Computed values

Calculations on H4GeNCl3 [No. 146] (at 0.5 GPa) with HSE06+D3 yield a lattice constant a of 7.076 Å, a lattice constant c of 10.87 Å, a density of 2.082 g/cm³, a mean distance to the nearest neighbour of 1.588 Å, a shortest distance from Ge to its first shell of neighbours of 2.357 Å and a longest distance from Ge to its first shell of neighbours of 2.357 Å.

With DFT (PBEsol), we obtain for Cs3FrI4 [No. 65] an elastic Debye temperature of 88.99 K.

With DFT (PBEsol), we obtain for AlZn3Sc2 [No. 8] a bulk modulus of 86 GPa.

Calculations on AuRhSr2N [No. 123] with DFT (PBEsol) yield an energy of formation of -0.67 eV per atom.

Calculations on ZrTi2S4Se2 [No. 156] with rVV10 yield a bulk modulus of 39 GPa.

Calculations on scandium tantalate (ScTaO4) [No. 14] with DFT (PBEsol) yield a hole mass (harmonic mean over directions) of 2.697 m_e, a shear modulus (Hill average) of 100.7 GPa, a Young's modulus (Hill average) of 260.2 GPa, a Poisson's ratio (Hill average) of 0.291 and a longitudinal speed of sound in a polycrystal of 7.107 km/s.

With PET-MAD-S 1.6 (machine-learned potential), we obtain for Pt2Nb5Ta3 [No. 38] (+3.6% shear strain between [010] and [100]) (remark: without LO-TO splitting) a top optical phonon of 230 cm⁻¹.

Calculations on InPOTeSe2 [No. 1] with DFT (LDA) yield a mean electron mass of 0.28 electron masses.

Calculations on Zn2BeCaO4 [No. 121] with MS0 (remark: doubtful: it includes the strain energy of another functional's geometry) yield an energy of formation of -2.18 eV per atom.

With DD-r2SCANH, we obtain for AlGa3PAs3 [No. 160] (-1.2% biaxial strain in the (11-20) plane) a calculated smallest direct gap of 1.942 eV.

Calculations on Zr3N2 [R-3m] (at 1.5 GPa) with hybrid DFT (HSE06) yield a volume of 14.3 Å³ per atom.

Calculations on Ga4Sb3P [No. 215] with MS-PBEl yield a volume of 26.6 Å³ per atom.

Calculations on CdHfSc2C [No. 123] with DFT (r2SCAN) yield an energy of formation of -0.59 eV per atom.

Calculations on AlBAs2 [No. 115] with DFT (PBEsol) yield a lowest optical phonon at the zone centre (negative if imaginary) of 116.1 cm⁻¹, a mean lattice thermal conductivity at 300 K of 74.81 W/(m K), a lattice thermal conductivity across the c axis at 300 K of 79.57 W/(m K), a lattice thermal conductivity along the c axis at 300 K of 65.28 W/(m K) and a mean lattice thermal conductivity at 300 K with a single isotope of each element of 75.87 W/(m K).

Calculations on GaLiMg2S4 [No. 121] with DFT (PBEsol) yield an energy of formation of -1.23 eV per atom.

With HISS, we obtain for InZrMg2 [No. 123] a lowest optical phonon at the zone centre (negative if imaginary) of 86.54 cm⁻¹.

Calculations on Sn2NbTiAs2 [No. 99] with SevenNet-0 (machine-learned potential) yield a shear modulus (Hill average) of 36.06 GPa, a Young's modulus (Hill average) of 97.70 GPa, an elastic constant C11 of 146.6 GPa, an elastic constant C12 of 121.2 GPa, an elastic constant C13 of 63.57 GPa and an elastic constant C33 of 219.6 GPa.

With DFT (PBEsol), we obtain for PbLiBr3 [No. 11] a volume of 31.7 Å³ per atom.

Calculations on LuBaO6Br [No. 149] (at 6 GPa) with DFT (r2SCAN) yield a change in volume of -6.548 %.

Calculations on Zn3Au2Y [No. 191] with r2SCAN+rVV10 yield an energy of formation of -0.54 eV per atom.

Calculations on chalcopyrite copper aluminum disulfide [No. 122] with mBEEF yield a volume of 18.5 Å³ per atom. As measured, CuAlS2 (I-42d) has a volume of 18.38 Å³/atom (diffraction).

With DFT (r2SCAN), we obtain for CaSbAsO6 [No. 149] a hole mass (harmonic mean over directions) of 3.587 m_e.

With DFT (LDA), we obtain for VIrCo [P63/mmc] (+1.5% biaxial strain in the (0001) plane) a density of states within about 0.2 eV of the Fermi level of 0.697 states/eV per atom, an energy relative to the unstrained cell of 10.80 meV/atom and a mean in-plane stress, positive in tension of 9.945 GPa.

With DFT (LDA), we obtain for defect chalcopyrite manganese gallium selenide a largest spin moment on one atom of 3.959 μB. In experiments on it, the ordered moment is 4.8 μB (for Mn, neutron powder diffraction at 4.2 and 3 K).

With rVV10+SOC, we obtain for HfReSe2Te2 [P-6m2] a density of states within about 0.2 eV of the Fermi level of 0.574 states/eV per atom.

Calculations on Na2CdSTe [P3m1] with DD-r2SCANH yield a calculated smallest direct gap of 2.832 eV.

Calculations on ZnHgS2 [No. 160] with DFT (PBEsol) yield a volume of 22.1 Å³ per atom.

With DFT (PBEsol), we obtain for ZnSr3N2O [No. 123] a lowest optical phonon at the zone centre (negative if imaginary) of 86.07 cm⁻¹.

Calculations on Ca2Cu4SeS3 [Cm] with r2SCAN+rVV10 yield a hole mass (harmonic mean over directions) of 0.442 m_e and an energy of mixing from CaCu2S2 and CaCu2Se2 in the P-3m1 structure of 5.159 meV/atom.

With DFT (PBEsol), we obtain for ScGaAl2O6 [R3m] an elastic constant C13 of 122.4 GPa, an elastic constant C33 of 329.1 GPa, an elastic constant C44 of 108.7 GPa, a Poisson's ratio (Hill average) of 0.311, a longitudinal speed of sound in a polycrystal of 8.638 km/s and a transverse speed of sound in a polycrystal of 4.522 km/s.

Calculations on Zn7HgS7Se [No. 156] with PET-OMAD-S (machine-learned potential) yield a volume of 20.2 Å³ per atom.

With HLE17, we obtain for aluminum arsenate (AlAsO4) [No. 141] a calculated band gap of 3.21 eV.